compound	symmetry	system	lab value	method	volume [Å³ per atom]
NaBiS2	R-3m	+0.8% biaxial strain in the (0001) plane	-	r2SCAN+D3(BJ)	24
trigonal Mg2Cd2HgSe5	No. 156	(11-20) in-plane biaxial strain of +1.5%	-	PBE	29
B2 RuAl	No. 221	under uniaxial strain of +1.2% in the [110] direction	unstrained RuAl (Pm-3m): volume = 13.39 Å³/atom (diffraction)	PET-MAD-S 1.6 (machine-learned potential)	13
cubic C	No. 227	(001) in-plane biaxial strain of +2%	unstrained C (Fd-3m): volume = 5.67 Å³/atom (diffraction)	AIREBO (force field)	6